With GFN1-xTB (tight binding), we obtain for B4N3As (P3m1) (biaxial ε_∥ = -1.2%, (0001) plane) a calculated energy gap of 0.00 eV.
Calculations on LaBaS2F (P4/nmm) (biaxial ε_∥ = +0.5%, (100) plane) with PBEsol yield a calculated energy gap of 0.34 eV.
With TM, we obtain for LaLuSbBi (Cm) a calculated energy gap of 0.00 eV.
With WC, we obtain for Ir6CoFe2 (P-31m) (+4.5% (0001) biaxial strain, out-of-plane dimension fixed) a calculated energy gap of 0.00 eV.
Calculations on Zn2ScSbSO5 (P1) with HLE17 yield a calculated energy gap of 1.91 eV.
With LDA, we obtain for LiBO2 (I-42d) a calculated energy gap of 6.99 eV. In the lab, LiBO2 (P21/c) shows an optical gap of 7.56 eV (vacuum-UV transmission cutoff).
Calculations on In2BC2 (I4/mmm) with HSE06 yield a calculated energy gap of 0.00 eV.
With optB88-vdW, we obtain for Ga2CdSe2Te2 (C2) a calculated energy gap of 0.89 eV.
With HSE06, we obtain for AuRu2Y3 (P4/mmm) (uniaxial strain ∥ [100]: +1.5%) a calculated energy gap of 0.00 eV.
With DSH, we obtain for Lu3LiNa2S6 (C2/m) a calculated energy gap of 3.92 eV.
Calculations on HfSr2Se4 (I4/mmm) (same cell size and shape as Ba2HfSe4) with HSE06 yield a calculated energy gap of 1.12 eV.
Calculations on Fe2Co3Ge (P-3m1) with WC yield a calculated energy gap of 0.00 eV.
Calculations on Pt3Sn4 (C2/m) with PBEsol yield a calculated energy gap of 0.00 eV.
Calculations on InAl3As4 (P-43m) (+1.6% uniaxial strain along [001], other dimensions held) with MGGAC yield a calculated energy gap of 2.30 eV.
Calculations on CaMg2NP (P4/mmm) with mTASK yield a calculated energy gap of 1.72 eV.
With HSEsol, we obtain for Al2Ru (Fddd) (biaxial ε_∥ = +1%, (100) plane) a calculated energy gap of 0.51 eV. When unstrained Al2Ru (Fddd) is measured, the band gap is 0.3 eV (polycrystal, 95% dense, Arrhenius fit of resistivity above 500 K).
With HSE06+D3(BJ), we obtain for BeZnS2 (P-4m2) (at 6 GPa) a calculated energy gap of 3.91 eV.
With HISS, we obtain for Ga2In2As3Sb (Fmm2) a calculated energy gap of 0.82 eV.
With PBEsol, we obtain for RhTlRb2F6 (Fm-3m) a calculated energy gap of 1.89 eV.
Calculations on Cu2RhBa2 (R-3m) with HSE12 yield a calculated energy gap of 0.00 eV.
Calculations on CuAg2SiTe4 (I-42m) with vdW-DF-cx yield a calculated energy gap of 0.00 eV.
With HSE06, we obtain for Zn5Cu (R32) a calculated energy gap of 0.00 eV.
Calculations on PbGe5 (Imm2) with HSE06 yield a calculated energy gap of 0.00 eV.
Calculations on CuAlSTe (Cc) (+1% biaxial strain in the (001) plane) with LDA yield a calculated energy gap of 1.08 eV.